Simulation summary

[PBE+D3(BJ)] caesium auride [Pm-3m] (remark: without LO-TO splitting): highest Γ-point phonon frequency = 59 1/cm
[vdW-DF] SnGe₂C [P3m1] (remark: without LO-TO splitting): highest Γ-point phonon frequency = 604 1/cm
[PET-OMat-S (machine-learned potential)] alpha-quartz germanium oxide (remark: without LO-TO splitting): highest Γ-point phonon frequency = 885 1/cm; vs experimental value: highest zone-centre phonon = 960 cm⁻¹ (Raman)
[DFT-PBEsol] B₂NP [P3m1] (remark: without LO-TO splitting): highest Γ-point phonon frequency = 977 1/cm